DFT results

DFT-PBEsol gives Li₂PbPH (Cmcm, no. 63) an average DOS within approximately ±0.2 eV of the Fermi level of 0.176 states/eV per atom.

DFT-PBEsol predicts that RbLi₂CrO₄ (I-42m, no. 121) (AFM, alternating (001) planes) has a largest atomic spin magnetic moment of 0.730 Bohr magnetons and a total energy with respect to the ferromagnetically initialized calculation of 0.20 meV per Cr atom.

mBJ gives scheelite-type zirconium silicate a mh* (harmonic average over directions) of 1.800 m_0.

EAM (force field) gives MgFePd₆ (Cmmm, no. 65) a S-wave velocity of the polycrystalline material of 1.897 km/s and a Debye temperature ΘD from the average sound velocity of 258.9 K.

TASK predicts that Ac₂SiCl₂ (P-3m1, no. 164) has an electron effective mass m* of 0.41 m_0.

PET-OMAD-S (machine-learned potential) gives La₂AsSb (P4/mmm, no. 123) a ΔE relative to the R-3m configuration of 41.58 meV/atom.

PBEsol+DMFT gives Ti₂CrCoPt₂Al₂ (P-4m2, no. 115) a maximum long-time d-shell magnetic moment in the paramagnetic phase of 0.753 Bohr magnetons, a largest instantaneous d-shell moment m_inst of 1.868 Bohr magnetons and a quasiparticle mass enhancement factor m*/mb of 1.956.

DFT-r2SCAN gives In₃AlSbP₂As (Ima2, no. 46) ((001) plane strained biaxially by +1%) a cell volume per atom of 27 A^3/atom.

MACE-MPA-0 (machine-learned potential) predicts that HfTi₂N₃ (P2₁/m, no. 11) has a frequency of the lowest Γ-point optical mode (negative values denote imaginary frequencies) of 99.87 cm⁻¹.

TASK gives Sc₆PtAl₂ (P-62m, no. 189) an average DOS within approximately ±0.2 eV of the Fermi level of 1.055 states/eV per atom.

DD-r2SCANH gives Sn₆H₁₆O₄P₂ (P-1, no. 2) a computed minimum direct band gap of 3.941 eV.

DFT-r2SCAN predicts that A15 V₃Sn (Pm-3n, no. 223) has a cell volume per atom of 15 A^3/atom. In the lab, it shows a volume of 15.35 Å³/atom (diffraction).

DFT (LDA) gives Cu₃ClI₂ (Imm2, no. 44) an electron effective mass m* of 0.16 m_0.

r2SCAN+D3(BJ)-ATM predicts that Ca5Ir3S12 (P-62m) (+1.6% uniaxial strain along [1-100]) has a cell volume per atom of 20 A^3/atom.

DFT-PBEsol predicts that Ta₄IrAg₃ (Pmmm, no. 47) has a Debye temperature ΘD from the average sound velocity of 287.9 K.

HSE06+D3(BJ) gives C₂₀H₁₇N₃O₃ (P1, no. 1) (under 0.5 GPa pressure) a computed minimum direct band gap of 4.254 eV.